Compound  Symmetry  Case  Method  Remark  Highest zone-center phonon [cm⁻¹]  lab value
3R-CuGaO2  -  +1% equibiaxial strain in (0001)  PBEsol  without LO-TO splitting  700  unstrained CuGaO2 (rhombohedral delafossite, R-3m): highest zone-centre phonon = 729 cm⁻¹ (Raman spectroscopy)
NbRe2  P-3m1  -  r²SCAN  without LO-TO splitting  240  -
PbTiO3  P4mm  +1.5% biaxial strain in the (001) plane  PBEsol  without LO-TO splitting  609  unstrained PbTiO3 (tetragonal perovskite, P4mm): highest zone-centre phonon = 626.8 cm⁻¹ (ceramic, 300 K, unpolarised Raman)
hcp Sr  -  -  AM05  without LO-TO splitting  111  -